DFT results

BEEF-vdW predicts that InGa3P3Sb (space group Pm) (+6.75% shear strain between [010] and [100]) has a lowest optical phonon at the zone centre (negative if imaginary) of 46.67 cm⁻¹.
MS-PBEl gives CuAuSn (space group I4/mmm) a theoretical band gap of 0.00 eV.
PBEsol+SOC gives Hf₂ZrAl₆ (space group P6/mmm) (remark: doubtful: it includes the strain energy of another functional's geometry) an energy of formation of -0.38 eV per atom.
SevenNet-0 (machine-learned potential) gives NbAsS (space group Immm) (-1.5% [001] uniaxial strain) (remark: without LO-TO splitting) a top optical phonon of 300 cm⁻¹.
r²SCAN gives Hf4PtAg (space group P4/mmm) (remark: without LO-TO splitting) a top optical phonon of 173 cm⁻¹.
rVV10 predicts that SnFBr (space group C2/m) (at 2 gigapascals) (remark: without LO-TO splitting) has a top optical phonon of 258 cm⁻¹.
r²SCAN predicts that NiCuAg₃ (space group Cm) (at 8 gigapascals) has a lattice constant a of 8.456 Å, a lattice constant b of 3.835 Å, a lattice constant c of 5.930 Å, a density of 10.62 g/cm³, a mean distance to the nearest neighbour of 2.630 Å and a shortest distance from Ni to its first shell of neighbours of 2.624 Å.
r²SCAN predicts that 3R-CuGaO₂ (at 5 gigapascals) (remark: without LO-TO splitting) has a top optical phonon of 750 cm⁻¹. As measured, CuGaO2 (rhombohedral delafossite, R-3m) at ambient pressure has a highest zone-centre phonon of 729 cm⁻¹ (Raman spectroscopy).
GGA-PBEsol predicts that Cd₂Sn₂AsBiSb₂ (space group C2) (lattice fixed to that of Zn₂Sn₂AsBiSb₂) (remark: without LO-TO splitting) has a top optical phonon of 226 cm⁻¹.
HSE gives CsK₂Bi (space group Fm3̄m) a theoretical smallest direct gap of 0.926 eV.
HSE predicts that MgZn4Se2Te3 (space group R3m) (+1% uniaxial strain along [1-100]) has a mean transverse strain of -0.277 %.
GGA-PBEsol gives CsRbCl₂ (space group P4/mmm) an energy of formation of -1.97 eV per atom.
GGA-PBEsol gives K3PSe3S (space group Cm) a bulk modulus of 15 GPa.
RPA@r²SCAN predicts that rocksalt GaN has an energy relative to the wurtzite structure of 472.1 meV/atom.
GGA-PBEsol predicts that Ruddlesden-Popper Sr3Fe2O6 (space group I4/mmm) (+4.5% shear strain between [001] and [110]) (remark: not the ground state; without LO-TO splitting) has a top optical phonon of 562 cm⁻¹.
r²SCAN predicts that HfPdAgAl (space group F4̄3m) has an energy of formation of -0.48 eV per atom.